* Pb2ZnS3 (space group I4/mmm): PBE0-1/3+SOC computed bandgap energy 1.97 eV
* Ga7P2N2Sb3 (space group R3m): N12 computed bandgap energy 0.00 eV
* CaGeSeO6 (space group P312): HSE06 computed bandgap energy 5.03 eV
* CsBrF2 (space group P63/mmc), lattice fixed to that of CsIF2: HSE06 computed bandgap energy 4.81 eV
* PbCdSnS3 (space group P3m1): N12-SX computed bandgap energy 0.92 eV
* ferrous chloride (space group P21): HSE06 (remark: not the ground state) computed bandgap energy 3.67 eV
* PbZr2SrBa2O9 (space group P-3m1): AM05 computed bandgap energy 2.92 eV
* tantalum arsenide (space group Pnma): HSE06 computed bandgap energy 0.00 eV
* Cu6CaAs2 (space group P4/mmm), +1.12% shear deformation between [110] and [001]: r2SCAN computed bandgap energy 0.00 eV
* C6H11NO2 (space group Pna21), at 6 GPa: HSE06+D3 computed bandgap energy 6.39 eV
* Cd3MgS3Se (space group Pmmm), +1.5% biaxial strain parallel to (100): optB88-vdW computed bandgap energy 0.00 eV
* Nb6TaZr (space group Amm2): r2SCAN+SOC computed bandgap energy 0.00 eV
* HgZnMg4As4 (space group P3m1), -3% [0001] uniaxial strain: HSEsol computed bandgap energy 0.58 eV
* AlGaZn2La (space group Imm2), (001) biaxial strain, ε∥ = +1%, ε⊥ = 0: PBEsol computed bandgap energy 0.00 eV
* SbOBr (space group P4/nmm), +1.5% biaxial strain in the (001) plane: HSE06+D3 computed bandgap energy 2.25 eV
* Ge4SeTe3 (space group Pm): LDA computed bandgap energy 0.25 eV
* CH7N7O4 (space group Pc), +0.75% biaxial strain parallel to (001): B3LYP computed bandgap energy 4.14 eV
* In4P3As (space group R3m): HSE06 computed bandgap energy 1.00 eV
* YAuOS (space group Cmme), +2% biaxial strain in the (001) plane: rVV10 computed bandgap energy 0.51 eV
* LiSb3O4Br2 (space group Amm2), lattice fixed to that of LiSb3O4Cl2: B1WC computed bandgap energy 2.50 eV
* Nb2TiZr3Ge4 (space group Amm2): HISS+SOC computed bandgap energy 0.00 eV
* Zn3CdTe4 (space group I-42m): rVV10 computed bandgap energy 0.94 eV
* Al5PSb4 (space group R3m), +1% biaxial strain parallel to (0001): HSE06 computed bandgap energy 0.90 eV
* TaHf2Se6 (space group R-3), +1.6% biaxial strain parallel to (0001): HSE06+D3(BJ) computed bandgap energy 0.00 eV
* PtSCl2 (space group P-1), -2.4% biaxial strain parallel to (100): GLLB-SC computed bandgap energy 3.02 eV
* MgHg5S2Te4 (space group P3m1): vdW-DF3-opt1 computed bandgap energy 0.00 eV
* SnHg2SiAs4 (space group Aem2): HSE06 computed bandgap energy 0.00 eV
* Al2Mn6O (space group P-3m1): HSE06 computed bandgap energy 0.00 eV
* RuTiCN (space group R3m): PBEsol computed bandgap energy 0.00 eV
* ZrTiO4 (space group C2/m), -1.5% [001] uniaxial strain: v2-sregTM computed bandgap energy 3.31 eV [experiment: unstrained ZrTiO4 (alloy, Pbcn): band gap = 3.65 eV (diffuse reflectance at room temperature)]
* Al3Co3Ta2 (space group P4mm): HSE06 computed bandgap energy 0.00 eV
* In3Ni5 (space group Cmmm), +0.8% biaxial strain parallel to (010): HSE06 computed bandgap energy 0.00 eV